Within G0W0 from r2SCAN, ordered BaGe0.5Si1.5O5 (P21) is found to have a calculated band gap by G0W0 of 7.54 eV.

Experiment gives Tl2SnAs2Se6 (P-3) a band gap of 1.08 eV (powder, diffuse reflectance). Tl2SnAs2Se6 (P-3) was studied in G0W0 from r2SCAN, where its calculated band gap by G0W0 equals 1.13 eV.

CaLu2O4 (Pnma) was studied in G0W0 from r2SCAN, where its calculated band gap by G0W0 equals 6.16 eV.

Within G0W0 from r2SCAN, ZrGeO4 (I41/a) is found to have a calculated band gap by G0W0 of 6.33 eV.

In the lab, MgTe (F-43m) shows a band gap of 3.4 eV (zincblende, direct, low temperature). zincblende MgTe (against: CdTe) was studied in G0W0 from r2SCAN, where its calculated band gap by G0W0 equals 4.12 eV.

Mg2P2Se6 (R-3) was studied in G0W0 from r2SCAN, where its calculated band gap by G0W0 equals 3.61 eV.

ordered Sr0.5Ca1.5LaSbO6 (P1) was studied in G0W0 from r2SCAN, where its calculated band gap by G0W0 equals 6.66 eV.

In experiments on SrTa2O6 (orthorhombic, Pnma), the band gap is 4.4 eV. SrTa2O6 (Pm-3) was studied in G0W0 from r2SCAN, where its calculated band gap by G0W0 equals 3.95 eV.

Zn2SnO4 (R-3) was studied in G0W0 from r2SCAN, where its calculated band gap by G0W0 equals 3.44 eV.

MgBe2Te3 (Cmc21) was studied in G0W0 from r2SCAN, where its calculated band gap by G0W0 equals 3.74 eV.

Ba4SnS5 (I4) was studied in G0W0 from r2SCAN, where its calculated band gap by G0W0 equals 3.13 eV.

Na2Y2B2TeO10 (P21/c) was studied in G0W0 from r2SCAN, where its calculated band gap by G0W0 equals 6.23 eV.

Ca3Ga2N4 (C2/c) was studied in G0W0 from r2SCAN, where its calculated band gap by G0W0 equals 3.48 eV.

Ba2SeO5 (I4mm) was studied in G0W0 from r2SCAN, where its calculated band gap by G0W0 equals 4.68 eV.

LiBC (P63/mmc) was studied in G0W0 from r2SCAN, where its calculated band gap by G0W0 equals 1.68 eV.

diopside (CaMgSi2O6) was studied in G0W0 from r2SCAN, where its calculated band gap by G0W0 equals 8.54 eV.

In experiments on SrBi2Ta2O9 (Cmc21), the band gap is 3.94 eV (photoconductivity). Aurivillius-phase SrBi2Ta2O9 (Cmc21) was studied in G0W0 from r2SCAN, where its calculated band gap by G0W0 equals 4.13 eV.

Within G0W0 from r2SCAN, CaBi3O6 (C2/c) (atoms: as cut) is found to have a calculated band gap by G0W0 of 2.22 eV.

TlAsO2 (Cc) was studied in G0W0 from r2SCAN, where its calculated band gap by G0W0 equals 3.78 eV.

SrPbCl2F2 (P4mm) was studied in G0W0 from r2SCAN, where its calculated band gap by G0W0 equals 6.37 eV.

thortveitite-type Cd2V2O7 was studied in G0W0 from r2SCAN, where its calculated band gap by G0W0 equals 4.35 eV.

In experiments on BaSnO3 (Pm-3m), the band gap is 3.17 eV (cubic perovskite, single crystal, 5 K, optical absorption). cubic perovskite BaSnO3 was studied in G0W0 from r2SCAN, where its calculated band gap by G0W0 equals 3.11 eV.